Simulation summary

Formula, Space group, System, Functional, Remark, Result, observed
CdZn₄S₅, "R3m, rhombohedral", ε_biax = +1.2% in the (10-10) plane, GGA-PBEsol, -, length of lattice vector c 48.15 angstrom; volumetric mass density 4.320 g cm⁻³; mean NN distance 2.349 angstrom; minimum distance from Zn to its nearest neighbors 2.327 angstrom; distance from Zn to its farthest first-shell neighbor 2.356 angstrom; strain perpendicular to the (10-10) plane -1.073 %, -
K₂BiSbO₆, "R3, rhombohedral", ε_biax = -3% in the (10-10) plane, GGA-PBE, -, length of lattice vector c 18.00 angstrom; volumetric mass density 5.124 g cm⁻³; mean NN distance 2.152 angstrom; minimum distance from Bi to its nearest neighbors 2.123 angstrom; distance from Bi to its farthest first-shell neighbor 2.174 angstrom; strain perpendicular to the (10-10) plane 2.131 %, -
CdZnSn₂O₆, "R3, rhombohedral", ε_biax = -1.5% in the (10-10) plane, LDA, -, length of lattice vector c 14.00 angstrom; volumetric mass density 7.292 g cm⁻³; mean NN distance 2.033 angstrom; minimum distance from O to its nearest neighbors 2.001 angstrom; distance from O to its farthest first-shell neighbor 2.280 angstrom; strain perpendicular to the (10-10) plane 1.402 %, -
Ca₂ZrTiO₆, "Pmm2, orthorhombic", -, GGA-PBE, doubtful, length of lattice vector c 4.532 angstrom, -
defect chalcopyrite cadmium thiogallate, -, +3% uniaxial deformation along [100], GGA-PBEsol, -, length of lattice vector c 10.13 angstrom; volumetric mass density 3.991 g cm⁻³; mean NN distance 2.336 angstrom; minimum distance from Cd to its nearest neighbors 2.523 angstrom; distance from Cd to its farthest first-shell neighbor 2.530 angstrom; strain averaged over the two transverse directions -0.940 %, "unstrained CdGa2S4 (defect chalcopyrite, I-4): density = 4.03 g/cm³; unstrained CdGa2S4 (thiogallate, I-4): a = 5.577, c = 10.08 Å"
TeMoO6, P4/mmm, -, GGA-PBEsol, doubtful, length of lattice vector c 7.571 angstrom; mean bond length between the Te site and its 6 nearest neighbours 1.897 angstrom, -
KHgSb, "P6₃/mmc, hexagonal", -, GGA-PBEsol, doubtful, length of lattice vector c 10.07 angstrom, "a = 4.78, c = 10.22 Å (powder diffraction)"
TiTaCo₆, "P4/mmm, tetragonal", -1% uniaxial deformation along [100], GGA-PBEsol, -, length of lattice vector c 7.124 angstrom; volumetric mass density 10.79 g cm⁻³; mean NN distance 2.489 angstrom; minimum distance from Co to its nearest neighbors 2.483 angstrom; distance from Co to its farthest first-shell neighbor 2.544 angstrom; strain averaged over the two transverse directions 0.351 %, -
Pb₂GaSbO₆, "P4/mmm, tetragonal", ε_biax = -2% in the (100) plane, GGA-PBE, -, length of lattice vector c 7.974 angstrom; volumetric mass density 9.178 g cm⁻³; mean NN distance 2.109 angstrom; minimum distance from Ga to its nearest neighbors 1.961 angstrom; distance from Ga to its farthest first-shell neighbor 2.030 angstrom; strain perpendicular to the (100) plane 1.465 %, -
AuSbSSe, "R3m, rhombohedral", P = 4 GPa, GGA-PBEsol, doubtful, length of lattice vector c 23.23 angstrom, -
tetragonal perovskite strontium stannate, -, ε_biax = +1.5% in the (100) plane, r²SCAN, -, length of lattice vector c 8.364 angstrom; volumetric mass density 6.227 g cm⁻³; mean NN distance 2.175 angstrom; minimum distance from Sn to its nearest neighbors 2.053 angstrom; distance from Sn to its farthest first-shell neighbor 2.091 angstrom; strain perpendicular to the (100) plane -1.129 %, "unstrained SrSnO3 (perovskite, Pnma): density = 6.434 g/cm³ (from unit-cell volume)"
CaMg2Sb2, P-3m1, -1.2% biaxial strain in the (10-10) plane, GGA-PBEsol, -, length of lattice vector c 7.364 angstrom; volumetric mass density 4.040 g cm⁻³; mean NN distance 2.901 angstrom; minimum distance from Ca to its nearest neighbors 3.195 angstrom; distance from Ca to its farthest first-shell neighbor 3.222 angstrom; strain perpendicular to the (10-10) plane 0.780 %, "unstrained CaMg2Sb2 (Al2CaSi2 type, P-3m1): density = 3.95 g/cm³ (direct density measurement); unstrained CaMg2Sb2 (P-3m1): a = 4.649, c = 7.561 Å (polycrystal, powder X-ray diffraction)"
MgCd₂S₃, "P6₃mc, hexagonal", ε_biax = +2% in the (10-10) plane, GGA-PBE, -, length of lattice vector c 20.59 angstrom; volumetric mass density 3.740 g cm⁻³; mean NN distance 2.530 angstrom; minimum distance from S to its nearest neighbors 2.493 angstrom; distance from S to its farthest first-shell neighbor 2.594 angstrom; strain perpendicular to the (10-10) plane -2.048 %, -
Mg₂CdZn₂O₅, "R3m, rhombohedral", ε_biax = +2.25% in the (10-10) plane, GGA-PBE, -, length of lattice vector c 42.25 angstrom; volumetric mass density 4.596 g cm⁻³; mean NN distance 2.028 angstrom; minimum distance from Cd to its nearest neighbors 2.188 angstrom; distance from Cd to its farthest first-shell neighbor 2.265 angstrom; strain perpendicular to the (10-10) plane -2.288 %, -
Cd₅S₂Se₂Te, "I-4m2, tetragonal", ε_biax = +0.75% in the (100) plane, GGA-PBEsol, -, length of lattice vector c 30.41 angstrom; volumetric mass density 5.383 g cm⁻³; mean NN distance 2.605 angstrom; minimum distance from S to its nearest neighbors 2.555 angstrom; distance from S to its farthest first-shell neighbor 2.565 angstrom; strain perpendicular to the (100) plane -0.730 %, -
GaVC₂, "P3m1, trigonal", ε_biax = +1.2% in the (0001) plane, GGA-PBEsol, doubtful, length of lattice vector c 9.302 angstrom; minimum distance from Ga to its nearest neighbors 2.006 angstrom, -
SrFeCO2, P4/mmm, +1.2% biaxial strain in the (100) plane, GGA-PBEsol, -, length of lattice vector c 3.660 angstrom; volumetric mass density 5.338 g cm⁻³; mean NN distance 2.069 angstrom; minimum distance from Sr to its nearest neighbors 2.692 angstrom; distance from Sr to its farthest first-shell neighbor 2.823 angstrom; strain perpendicular to the (100) plane -0.995 %, -
In₄AlP₅, "R3m, rhombohedral", ε_biax = +1.2% in the (10-10) plane, GGA-PBE, -, length of lattice vector c 51.45 angstrom; volumetric mass density 4.152 g cm⁻³; mean NN distance 2.521 angstrom; minimum distance from P to its nearest neighbors 2.391 angstrom; distance from P to its farthest first-shell neighbor 2.613 angstrom; strain perpendicular to the (10-10) plane -0.819 %, -
Hf₂ZrTiO₈, "I-42m, tetragonal", +1.6% uniaxial deformation along [100], GGA-PBE, -, length of lattice vector c 10.53 angstrom; volumetric mass density 7.681 g cm⁻³; mean NN distance 1.983 angstrom; minimum distance from Hf to its nearest neighbors 2.047 angstrom; distance from Hf to its farthest first-shell neighbor 2.061 angstrom; strain averaged over the two transverse directions -0.369 %, -
PtSi4, P4/nbm, -3% uniaxial strain along [100], GGA-PBE, -, length of lattice vector c 4.678 angstrom; volumetric mass density 6.737 g cm⁻³; mean NN distance 2.498 angstrom; minimum distance from Si to its nearest neighbors 2.498 angstrom; distance from Si to its farthest first-shell neighbor 3.206 angstrom; strain averaged over the two transverse directions 1.173 %, -
Ba₃In₂O₆, "I4/mmm, tetragonal", ε_biax = -1.6% in the (100) plane, GGA-PBEsol, doubtful, length of lattice vector c 21.28 angstrom; minimum distance from Ba to its nearest neighbors 2.530 angstrom, "unstrained Ba3In2O6 (I4/mmm): a = 4.192, c = 21.689 Å (diffraction)"
otavite (cadmium carbonate), -, ε_biax = -1.5% in the (10-10) plane, r²SCAN, -, length of lattice vector c 16.04 angstrom; volumetric mass density 5.018 g cm⁻³; mean NN distance 1.488 angstrom; minimum distance from Cd to its nearest neighbors 2.282 angstrom; distance from Cd to its farthest first-shell neighbor 2.308 angstrom; strain perpendicular to the (10-10) plane 1.543 %, "unstrained CdCO3 (calcite type (otavite), R-3c): a = 4.92, c = 16.298 Å (299 K, X-ray diffraction); unstrained CdCO3 (otavite, R-3c): density = 5.0265 g/cm³ (X-ray)"
MgZn₂O₃, "I-4m2, tetragonal", ε_biax = -0.5% in the (100) plane, GGA-PBEsol, -, length of lattice vector c 13.46 angstrom; volumetric mass density 4.769 g cm⁻³; mean NN distance 1.968 angstrom; minimum distance from Zn to its nearest neighbors 1.973 angstrom; distance from Zn to its farthest first-shell neighbor 1.977 angstrom; strain perpendicular to the (100) plane 0.472 %, -
MgTl2C2, P-3m1, -, GGA-PBE, doubtful, length of lattice vector c 7.403 angstrom; mean bond length between the Tl site and its 4 nearest neighbours 2.561 angstrom, -